DFT results

Task: estimate the DFT-LDA result for cubic BP (+1.5% (001) biaxial strain).
Answer: calculated minimum direct band gap 3.216 eV
In experiments on BP (F-43m), the smallest direct gap is 4.25 eV (film, photo- and electroreflectance).

Task: estimate the HSE06@PBE result for antifluorite K2ReBr6 (-2% (111) biaxial strain) (remark: not the ground state).
Answer: net magnetization 0.33 μB/atom

Q: What does DFT (PBEsol) give for ZnGaAlO4 (Imma) (+1.2% biaxial strain in the (001) plane)?
A: The cell parameter a is 5.844 angstrom, the b is 5.919 angstrom, the cell length c is 8.132 angstrom, the crystallographic density Dx is 5.338 g cm⁻³, the avg. NN distance rNN is 1.940 angstrom and the minimum distance from Ga to its nearest neighbors is 1.990 angstrom.

Q: What does rev-vdW-DF2 give for trigonal CdPbAsCl (#156)?
A: The ΔEf is -0.22 eV atom⁻¹.

Task: estimate the DFT (PBEsol) result for L12 Fe3Pt (#221).
Answer: stiffness matrix element C12 181.9 GPa, stiffness matrix element C44 100.4 GPa and highest spin magnetic moment among all atomic sites 2.689 μB
As measured, it has an ordered moment of 2.7 μB (Cu3Au type, for Fe, 4.2 K, atomically ordered).

Q: What does DFT-LDA give for monoclinic MnPS3 (#12)?
A: The net magnetization is 0.00 μB/atom.

Q: What does DFT (PBE) give for rhombohedral PbSn intermetallic (#166) (-1.5% (10-10) biaxial strain)?
A: The cell parameter a is 3.547 angstrom, the cell length c is 17.04 angstrom, the crystallographic density Dx is 8.977 g cm⁻³, the avg. NN distance rNN is 3.422 angstrom, the minimum distance from Sn to its nearest neighbors is 3.422 angstrom and the maximum first-shell Sn–neighbour separation r_max is 3.547 angstrom.

Q: What does DFT (PBEsol) give for trigonal calcium zinc phosphide CaZn2P2 (#164) (-1.5% (11-20) biaxial strain)?
A: The cell parameter a is 3.950 angstrom, the cell length c is 6.631 angstrom, the crystallographic density Dx is 4.267 g cm⁻³, the avg. NN distance rNN is 2.479 angstrom, the minimum distance from Zn to its nearest neighbors is 2.386 angstrom and the maximum first-shell Zn–neighbour separation r_max is 2.481 angstrom.
In experiments on unstrained CaZn2P2 (P-3m1), a = 4.038, c = 6.836 Å (diffraction).